DFT results

At the r2SCAN meta-GGA level, titanium orthosilicate (TiSiO4) (space group Cmmm, orthorhombic) (remark: without LO-TO splitting) shows a highest optical phonon frequency at Γ of 874 cm⁻¹.
According to DFT (PBEsol), GdSnO (space group C2/m, monoclinic) has a density of states within about 0.4 eV of the Fermi energy of 1.239 states/eV per atom, a modulus of rigidity (Hill average) of 35.83 GPa, a Young's modulus (Voigt–Reuss–Hill average) of 92.89 GPa, a highest zone-center phonon frequency of the computed cell of 419.9 cm⁻¹, a largest on-site spin moment of 6.772 Bohr magnetons and a Poisson's ratio (Hill) of 0.296.
At the r2SCAN+rVV10 level, BaBi2S4 (space group R-3m, rhombohedral) shows a calculated energy band gap of 1.27 eV.
According to DFT-LDA, AlB4N5 (space group R3m) has a calculated E_g (direct) of 4.053 eV.
According to DFT-LDA, WRu3AlGa (space group I4/mmm, tetragonal) (remark: doubtful: it includes the strain energy of another functional's geometry) has an enthalpy of formation of -0.36 eV/atom.
According to r2SCAN meta-GGA, ordered CuIn0.5Ga0.5Se2 (space group I-4, tetragonal) (uniaxial [110] strain of +2%, laterally clamped) (remark: without LO-TO splitting) has a highest optical phonon frequency at Γ of 227 cm⁻¹.
According to PET-OMat-S (machine-learned potential), BaPt4Zn (space group F-43m) (remark: without LO-TO splitting) has a highest optical phonon frequency at Γ of 193 cm⁻¹.
At the HSE06 hybrid DFT level, ScInGaAl (space group Pmmm, orthorhombic) shows an enthalpy of formation of -0.42 eV/atom.
At the r2SCAN meta-GGA level, ordered NaLaSe1.5S0.5 (space group Cm, monoclinic) shows an atomic volume of 27.8 A^3/atom.
According to rVV10, beryllium sulfide (BeS) (space group Fm-3m, cubic) has an atomic volume of 12.7 A^3/atom.
At the HISS level, Sr4Pt (space group P2/m, monoclinic) shows an atomic volume of 47.3 A^3/atom.
According to r2SCAN meta-GGA, cobalt diboride (CoB2) (space group P6_3/mmc, hexagonal) has a min. optical phonon freq. at Γ (imag. as negative) of 255.2 cm⁻¹.
According to HSE12s, LaCu2GeSi (space group I4mm) has a density of states within about 0.2 eV of the Fermi energy of 0.242 states/eV per atom.
At the PET-OMat-S+D3(BJ) (machine-learned potential) level, sodium fluoride (NaF) (space group P6_3/mmc, hexagonal) shows an atomic volume of 15.0 A^3/atom. Measurements on NaF (Fm-3m) find a volume of 12.44 Å³/atom (303 K, diffraction).
According to DFT (PBEsol), AuCuF6 (space group R-3, rhombohedral) (remark: without LO-TO splitting) has a highest optical phonon frequency at Γ of 546 cm⁻¹.
At the r2SCAN meta-GGA level, Nb3In (space group P4/mmm, tetragonal) shows a density of 8.665 g cm⁻³, a ⟨d_NN⟩ of 2.873 angstrom, a lattice parameter along the a axis of 3.436 angstrom, a lattice constant c of 6.390 angstrom and an average distance from the Nb site to its first coordination shell of 2.976 angstrom.
According to r2SCAN meta-GGA, Sc2AlN3 (space group Pmmm, orthorhombic) (remark: without LO-TO splitting) has a highest optical phonon frequency at Γ of 753 cm⁻¹.
According to SevenNet-0 (machine-learned potential), V2CGe (space group C2/m, monoclinic) (remark: doubtful) has an atomic volume of 12.0 A^3/atom.
At the PET-OMat-S (machine-learned potential) level, ordered In0.75Ga0.25As (space group P3m1, trigonal) shows an average lattice thermal conductivity at 300 K of 12.49 W/m·K, a κ_ph(300 K) perpendicular to the c axis of 12.98 W/m·K, a lattice thermal conductivity κ_L along c at 300 K of 11.51 W/m·K and a mean κ_lat of the monoisotopic crystal at T = 300 K of 12.53 W/m·K. Measurements on In0.75Ga0.25As (alloy, F-43m) find a thermal conductivity of 0.08 W/(cm K) (polycrystal, 300 K).
According to MS-PBEl, TaMoSi2As2 (space group P4mm, tetragonal) has an atomic volume of 15.6 A^3/atom.
At the DD-r2SCANH level, RbAgCdTe2 (space group I-4m2, tetragonal) shows a calculated E_g (direct) of 2.046 eV.
At the r2SCAN meta-GGA level, SrGa2S2Se2 (space group Cccm) shows a direction-averaged hole mass m_h (harmonic mean) of 0.766 m0.
According to SevenNet-l3i5 (machine-learned potential), In7P6Sb (space group R3m, rhombohedral) has a min. optical phonon freq. at Γ (imag. as negative) of 26.62 cm⁻¹.
According to DFT (PBEsol), Y3InS6 (space group R3, rhombohedral) has an electron effective mass m* of 0.85 m0.
At the HISS+SOC level, V2Ta (space group P-3m1, trigonal) (lattice fixed to that of V2W) shows a calculated energy band gap of 0.00 eV. As measured, unstrained V2Ta (C-15, Fd-3m) has a band gap of 0 eV (a metal, no gap).
According to HSE06 hybrid DFT, MgAu2Al (space group P4/mmm) has a density of states within about 0.2 eV of the Fermi energy of 0.225 states/eV per atom and an average electron speed at the Fermi level of 13.38 10⁵ m/s.
At the DFT (PBEsol) level, Ag2HfI6 (space group R-3) shows a calculated E_g (direct) of 1.385 eV.
According to MACE-MPA-0 (machine-learned potential), FeCo2AlC (space group P4/mmm) (+2% biaxial strain in the (100) plane) has an atomic volume of 10.7 A^3/atom.
At the DFT (PBEsol) level, Co3CuN (space group Pm-3m) shows a calculated energy band gap of 0.00 eV.
According to r2SCAN meta-GGA, Ba2LaZrO6 (space group C2/m) (remark: without LO-TO splitting) has a highest optical phonon frequency at Γ of 679 cm⁻¹.
According to PET-MAD-S 1.6 (machine-learned potential), WMo8 (space group I4/mmm) has a min. optical phonon freq. at Γ (imag. as negative) of 101.0 cm⁻¹.
According to r2SCAN meta-GGA, CoGa2 (space group P4/mmm, tetragonal) (-1% (110) biaxial strain) has a strain along the (110) plane normal of 1.018 %.